[PBEsol+D3(BJ)] BiSbSTe2 (R3m), sheet, 1 layer (remark: doubtful): electron affinity = 3.86 eV
[PBE+D3] tetragonal BiOI (P4/nmm), sheet, 3 layers: electron affinity = 4.67 eV
[rSCAN] hexagonal germanium carbide (GeC) (P6_3/mmc, No. 194), 2D slab, 1L nanosheet: electron affinity = 2.75 eV
[DFT-LDA] orthorhombic magnesium zinc mercury telluride (MgZnHgTe3) (Imm2, No. 44), (100) surface, 11.2-Å-thick slab: electron affinity = 4.25 eV
[PBE0] SrBiO2Cl (Cmcm), (100) surface, 11.4 Å film: electron affinity = 3.63 eV
[DFT (PBEsol)] cadmium iodide (CdI2), 2D slab, +2.25% in-plane biaxial strain: electron affinity = 3.92 eV
[DFT-LDA] ScGaZnO4 (R3m), (11-20) surface, 8.2 Å film: electron affinity = 3.50 eV
[HSE06@PBE] InAlO3 (P63/mmc), (10-10) surface, 11.3 Å film: electron affinity = 3.89 eV
[DFT (PBE)] α-lithium antimonide(0001) surface, 4.2-Å-thick slab: electron affinity = 1.81 eV [expt.: Li3Sb (hexagonal, P63/mmc): electron affinity 2.9 eV (n-type)]
[DFT-LDA] vacancy-ordered double perovskite Rb2SnBr6 (Fm-3m), (111) surface, 12.7 Å film: electron affinity = 5.23 eV
[PBE0@PBE] hexagonal cadmium sulfide(10-10) surface, 10.9-Å-thick slab: electron affinity = 3.96 eV [expt.: CdS (P63mc): electron affinity 4.5 eV]
[r2SCAN+rVV10] 3R-WS2 (R3m), sheet, 2 layers (remark: doubtful): electron affinity = 3.99 eV
[optB88-vdW] orthorhombic cadmium zinc telluride (Cd2ZnTe3) (Imm2, No. 44), (010) surface, 6.7-Å-thick slab: electron affinity = 3.58 eV
[PBE+D3(BJ)] zincblende indium nitride(110) surface, 3.6-Å-thick slab: electron affinity = 4.12 eV [expt.: InN (P63mc): electron affinity 5.8 eV (approximate value)]
[HSE06@PBE] GaInPAs, (11-20) thin film, with a thickness of about 8 Å, orientation given in the ordered crystal's own axes: electron affinity = 3.50 eV
[DFT-LDA] monoclinic gallium oxide(100) surface, 17.9-Å-thick slab: electron affinity = 5.22 eV [expt.: electron affinity 4 eV (single crystal, (100) face, photoemission spectroscopy)]
[HSEsol] monoclinic Ge5SSe2Te2(010) surface (Cm, No. 8), 6.0-Å-thick slab (remark: doubtful: the cell's symmetry or starting geometry may have kept it from a lower structure): electron affinity = 4.21 eV
[PBEsol+D3(BJ)] ilmenite-type ZnSnO3 (R-3), (0001) surface, 18.7 Å film: electron affinity = 4.99 eV
[DFT (PBEsol)] alpha-NaFeO2-type potassium bismuth sulfide(11-20) surface, 8.2-Å-thick slab: electron affinity = 2.45 eV
[DFT-LDA] tetragonal GeSiO4(001) surface (P-42_1m, No. 113), 11.1-Å-thick slab: electron affinity = 5.55 eV
[DFT-LDA] silicon (Si), (111) surface, film thickness: 9.4 Å, termination: H: electron affinity = 3.90 eV
[PBE0@PBE] zinc-blende CdSe (F-43m), (110) surface, 8.6 Å film: electron affinity = 3.75 eV [expt.: CdSe (hexagonal, P63mc): electron affinity 4.95 eV]
[r2SCAN+D3(BJ)] chalcopyrite CuGaSe2 (I-42d), (110) surface, 5.9 Å film: electron affinity = 4.71 eV [expt.: CuGaSe2 (I-42d): electron affinity 4 eV]
[rev-vdW-DF2] orthorhombic GeAsSe (Pnna, No. 52), 2D slab, 2-layer slab: electron affinity = 4.15 eV